In$_5$Sb$_2$ScTe$_4$ (No. 1)
functional: SevenNet-l3i5 (machine-learned potential)
formation energy: -0.38 eV/atom

Fe4TiSi3 (P4/mmm), Sn substituting for Si (site 1 of 3), 1 in 12
functional: HSE
substitution energy: 3.21 eV

In$_3$Se$_4$ (No. 166), manganese replacing indium (3-fold site), substitution level 1/12
functional: DFT-LDA
density of states within about 0.4 eV of the Fermi level: 0.171 states/eV per atom
spin polarisation near the Fermi level: 6.71 %
net spin moment of the cell: 4.917 μB
largest spin moment on one atom: 4.567 μB

NiAl2, (100) film, about 8 Å thick ({100} on the underlying tetragonal axes)
functional: HSE
calculated band gap: 0.00 eV

beta-NaFeO2-type magnesium silicon nitride, cobalt replacing silicon, substitution level 1/8
functional: r²SCAN
net spin moment of the cell: 5 μB
largest spin moment on one atom: 2.924 μB

Al$_6$Cu$_2$NiPt (No. 156)
functional: GGA-PBEsol
density of states within about 0.4 eV of the Fermi level: 0.204 states/eV per atom

A15 AlMo$_3$ (No. 223), indium replacing aluminum, In doping level: 6.25%
functional: r²SCAN
lattice constant a: 4.956 Å
mean distance from the doped site to its 12 nearest neighbours: 2.820 Å
change in volume per atom: 0.582 %

AlAu$_5$Mg (No. 123), silver replacing gold (12-fold site), substitution level 1/20
functional: PET-MAD-S 1.6 (machine-learned potential)
substitution energy: 0.19 eV

zirconium tungstate (No. 31)
functional: HISS
calculated widest gap near the Fermi level: 5.845 eV
calculated gap between filled and empty levels: 5.845 eV
measured: ZrW2O8 (P213): optical gap 4.0 eV (at an unstated temperature)

AgAl$_8$CuRh$_2$ (No. 2), neutral copper-on-aluminum antisite defect (site 2 of 4), pure-element reservoirs, 24-atom supercell
functional: N12
remark: doubtful: it includes the strain energy of another functional's geometry
formation energy: -0.27 eV

Al$_6$CuRu$_3$ (No. 5), iron replacing copper, substitution level 1/4
functional: r²SCAN
lattice constant a: 4.333 Å
lattice constant b: 14.34 Å
lattice constant c: 4.335 Å
mean distance from the doped site to its 14 nearest neighbours: 2.744 Å
change in volume per atom: -0.650 %

AgLa$_2$Sr (No. 99), (110) surface, 5.3 Å thick
functional: PET-OMAD-S (machine-learned potential)
surface energy: 0.52 J/m2

Au$_2$Sn (No. 139), (101) surface, 6.8 Å thick
functional: DFT-LDA
density of states within about 0.2 eV of the Fermi level: 0.362 states/eV per atom

Ga2S2Te (I41md)
functional: SG4
bulk modulus: 26 GPa

Cu$_2$Ge$_2$Mg$_2$Y (No. 166)
functional: optB88-vdW
density of states within about 0.4 eV of the Fermi level: 0.232 states/eV per atom

AlFeMn (No. 129)
functional: HSE
net magnetic moment: 2.15 μB/atom